Computed values

[GGA-PBEsol] Pt2NbTe6 [C2/m]: theoretical E_gap = 0.00 eV
[GW (G₀W₀@PBE)] α-lithium antimonide: theoretical E_gap = 1.10 eV; vs experiment: band gap 1.0 eV (hexagonal, n-type)
[DFT-LDA] lead monoxide (PbO), two-dimensional crystal, uniaxial strain εyy = +3%, y in-plane and ⊥ shortest lattice vector: theoretical E_gap = 2.72 eV
[GGA-PBEsol] Pb4HgRh [I422]: theoretical E_gap = 0.00 eV
[HSE] In4As3P [P-43m]: theoretical E_gap = 0.39 eV
[HSEsol] NbVSe4 [P21/c], spin-paired calculation: theoretical E_gap = 0.00 eV
[r²SCAN] tetragonal magnesium fluoride, (001) biaxial strain, ε = -1%: theoretical E_gap = 8.11 eV; vs experiment: unstrained MgF2 (P42/mnm): band gap 12.2 eV
[GGA-PBE] Cd3Mg5S8 [Cmm2]: theoretical E_gap = 2.36 eV
[mBJ] CrKAs2S7 [C2], (001) biaxial strain, ε = +2.4%: theoretical E_gap = 1.57 eV
[GGA-PBE] lithium zirconium nitride (Li2ZrN2) [P-3m1]: theoretical E_gap = 1.75 eV
[GGA-PBEsol] gallium orthophosphate (GaPO4) [C2221]: theoretical E_gap = 4.56 eV; vs experiment: GaPO4 (P3121): band gap 7.1 eV
[PBE0@PBE] CdPbS2 [P3m1], at 3 GPa: theoretical E_gap = 2.27 eV
[GW (G₀W₀@PBE)] lanthanum tantalate (LaTaO4) [P-4m2]: theoretical E_gap = 3.15 eV
[GW (G₀W₀@PBE)] lithium arsenide (Li3As) [Fm-3m]: theoretical E_gap = 1.83 eV
[r²SCAN] sulvanite-type copper tantalum sulfide [P-43m]: theoretical E_gap = 2.10 eV; vs experiment: band gap 2.83 eV (powder, optical spectroscopy)
[HSE06@PBE] As2SiMoO8 [Pm]: theoretical E_gap = 3.15 eV
[rev-vdW-DF2] NbVSe2S2 [P3m1]: theoretical E_gap = 0.00 eV
[HSE06@PBE] AlBN2 [Pmm2]: theoretical E_gap = 3.95 eV
[GGA-PBEsol] Hf3ZrTi4Si8 [Pm]: theoretical E_gap = 0.00 eV
[GGA-PBEsol] HfSi2O6 [C222]: theoretical E_gap = 4.96 eV
[HSE] Cd2Mg2SeTe3 [Amm2], +2% strain along [001], no Poisson relaxation: theoretical E_gap = 1.86 eV
[GGA-PBE] Al2GaSb3 [Cmcm]: theoretical E_gap = 0.00 eV
[HSE06@PBE] HZO (HfZrO4) [Pc], (001) biaxial strain, ε∥ = -2.4%, ε⊥ = 0: theoretical E_gap = 6.16 eV
[DFT-LDA] MgHg2ZnO4 [Pmmm]: theoretical E_gap = 0.00 eV